Computed values

cubic perovskite calcium titanium oxide was studied in r2SCAN meta-GGA, where its unit-cell edge length a equals 3.851 Å. Measurements on it find a = 3.897 Å (cubic perovskite). Within r²SCAN+D4, alpha-SnSe (Pnma) is found to have a formation enthalpy of -0.48 eV atom⁻¹. Measurements on SnSe (Pnma) find a formation enthalpy of -88.7 kJ/mol (298.15 K). Within r²SCAN+D3, orthorhombic perovskite sodium magnesium fluoride is found to have a bulk modulus of 81 GPa. When NaMgF3 (Pnma) is measured, the bulk modulus is 81 GPa (orthorhombic perovskite, powder, XRD equation of state). Within r²SCAN0, B33 ZrNi (Cmcm, No. 63) is found to have a unit-cell edge length a of 3.197 Å, a b lattice parameter of 10.074 Å and a cell parameter along the c axis of 4.053 Å. Experiment gives ZrNi (Cmcm) a = 3.268, c = 4.101 Å (on the paper's own axes). orthorhombic yttrium orthoaluminate was studied in r2SCAN meta-GGA, where its formation enthalpy equals -3.64 eV atom⁻¹. In the lab, it shows a formation enthalpy of -1813.4 kJ/mol (perovskite, 298 K). Within HSEsol, Cr7C3 (Pnma) is found to have a spin magnetic moment μS on the chromium atom of 2.81 μB. Within rVV10, HoMnO3 (P63cm) (remark: 4f moments left out) is found to have a spin magnetic moment μS on the manganese atom of 3.03 μB. Experimentally, it has an ordered moment of 3.5 μB (hexagonal, for Mn, 4.2 K). orthorhombic barium bromide was studied in r2SCAN meta-GGA, where its mean atomic volume equals 34.6 Å^3/atom. In the lab, it shows a volume of 33.90 Å³/atom (diffraction). Within r²SCAN with spin-orbit coupling, chalcopyrite copper gallium telluride (on the r2SCAN+rVV10 structure) is found to have a calculated band gap of 0.61 eV. Experimentally, it has a band gap of 1.24 eV (300 K, p-type). β′-MgAg was studied in r2SCAN meta-GGA, where its isotropic modulus of elasticity E equals 84.1 GPa, its isotropic transverse contraction ratio equals 0.306, its second-order elastic constant C11 equals 91.8 GPa, its second-order elastic constant C12 equals 62.3 GPa, its second-order elastic constant C13 equals 62.3 GPa and its second-order elastic constant C33 equals 91.8 GPa. In experiments on MgAg (Pm-3m), the C11 is 84 GPa (B2, single crystal, 298 K) and the C12 is 56 GPa (B2, single crystal, 298 K). Within r2SCAN meta-GGA, Ta3N5 (Cmcm) (remark: without LO-TO splitting) is found to have a highest optical phonon frequency at Γ of 897 1/cm. In experiments on Ta3N5 (orthorhombic Ta3N5, Cmcm), the highest zone-centre phonon is 910 cm⁻¹ (film, 300 K, Raman spectroscopy). Within vdW-DF-cx, jeppeite (potassium hexatitanate) is found to have a mean atomic volume of 12.6 Å^3/atom. Experimentally, it has a volume of 12.73 Å³/atom (diffraction). orthorhombic H3 O6 Rb1 Se2 (P212121, No. 19) was studied in r²SCAN+rVV10, where its mean atomic volume equals 13.2 Å^3/atom. Experiment gives it a volume of 13.84 Å³/atom (diffraction). Within rVV10, tetragonal TlInSe2 (I4/mcm) is found to have an isotropic shear modulus of 13.4 GPa, an isotropic modulus of elasticity E of 35.0 GPa, an isotropic transverse contraction ratio of 0.302, a second-order elastic constant C11 of 44.1 GPa, a second-order elastic constant C12 of 19.2 GPa and a second-order elastic constant C13 of 17.6 GPa. In experiments on it, the C11 is 42.11 GPa (single crystal, ultrasonic pulse-echo overlap), the C12 is 12.59 GPa (single crystal, ultrasonic pulse-echo overlap) and the C13 is 8.93 GPa (single crystal, ultrasonic pulse-echo overlap). Within MS2, trigonal LN is found to have a unit-cell edge length a of 5.127 Å and a cell parameter along the c axis of 13.863 Å. Experimentally, it has a = 5.152, c = 13.834 Å (powder XRD). delafossite CuAlO2 (R-3m) was studied in HSE06+D3, where its unit-cell edge length a equals 2.821 Å and its cell parameter along the c axis equals 16.849 Å. Experiment gives it a = 2.852, c = 16.83 Å (delafossite, powder X-ray diffraction). Within r²SCAN+D4, Tl2Ba2CaCu2O8 (I4/mmm) is found to have a spin magnetic moment μS on the copper atom of 0.43 μB. orthorhombic indium(I) bromide (Cmcm, No. 63) (on the r2SCAN+rVV10 structure) was studied in r²SCAN with spin-orbit coupling (remark: by independent particles and with the shift to HSE06's gap), where its electronic contribution to the dielectric constant equals 7.42. When it is measured, the electronic permittivity is 6.5. tetragonal osmium dioxide (P42/mnm, No. 136) was studied in r²SCANh, where its mean atomic volume equals 10.7 Å^3/atom. As measured, it has a volume of 10.75 Å³/atom (diffraction). Within AM05, tetragonal thallium indium ditelluride is found to have a longitudinal sound speed of 2.31 km s⁻¹, a S-wave velocity VS of 1.34 km s⁻¹ and a Debye characteristic temperature of 138 K. Measurements on it find a Debye temperature of 148 K (TlSe type). cubic ytterbium monotelluride (Fm-3m, No. 225) was studied in PBE0, where its unit-cell edge length a equals 6.400 Å. In the lab, it shows a = 6.353 Å (NaCl type). cubic Nb1 Ni2 Sn1 (Fm-3m, No. 225) was studied in BEEF-vdW, where its formation enthalpy equals -0.19 eV atom⁻¹. Within r²SCANh, TiRh3 (Pm-3m) is found to have a formation enthalpy of -0.75 eV atom⁻¹. Within PBE+D3, monoclinic Cl1 In1 S4 Sb2 (C2/m, No. 12) is found to have a calculated band gap of 1.45 eV. Experiment gives it a band gap of 1.8 eV (UV-vis diffuse reflectance).